Computed values

r2SCAN+D3(BJ) gives HgN6 (P21/c) (+1.5% biaxial strain in the (100) plane) (remark: doubtful) an effective mass of electrons of 7.11 m0.

SCAN predicts that NbTiGe2Si2 (C2) has a DOS within ~0.2 eV of EF of 0.282 states/eV per atom.

GGA-PBEsol gives NbRbCs2OF5 (I4mm) a DOS within ~0.2 eV of EF of 0.547 states/eV per atom.

GGA-PBEsol predicts that Au5Ge (R32) has a V/N of 17.1 Å3/atom.

r²SCAN predicts that VCsAs2O7 (C2) (+4.5% biaxial strain in (010), no Poisson relaxation) has a mean nearest-neighbour (NN) spacing of 1.857 Å, a minimum distance from V to its nearest neighbors of 2.004 Å and a d_max from V to its first coordination shell of 2.168 Å.

AM05 predicts that In2PbFeCl6 (indium lead iron chloride) (R-3) (-2.4% strain along [11-20], no Poisson relaxation) has a DOS within ~0.2 eV of EF of 0.744 states/eV per atom, a degree of spin polarisation around EF of -100 % and a largest atomic spin magnetic moment of 3.445 Bohr magnetons.

r²SCAN gives KSbF6 (Fm-3m) (+0.5% [001] uniaxial strain) a calculated VBM–CBM gap of 6.44 eV.

LDA predicts that FeTeCl7 (P1) (at 4 GPa) (remark: doubtful) has a hole effective mass (harmonic mean over directions) of 3.233 m0.

PET-OMat-S (machine-learned potential) predicts that Zn2MgCa3N2P2 (Pm) has a minimum optical phonon frequency ω_min at the Γ point (imaginary modes negative) of 65.95 cm⁻¹.

SG4 gives KAuF4 (potassium gold fluoride) (P4/mmm) a V/N of 19.4 Å3/atom. Measurements on KAuF4 (I4/mcm) find a volume of 17.01 Å³/atom (diffraction).

GGA-PBEsol predicts that Sr2CuAuO4 (strontium copper gold oxide) (C2/m) has a ΘD (elastic) of 299.1 K.

PET-OMat-S (machine-learned potential) predicts that FeCoPd4Ni10 (C2/m) (-0.5% uniaxial strain along [010]) has a strain energy per atom of 0.177 meV per atom and an axial stress under uniaxial loading (tensile positive) of -0.923 GPa.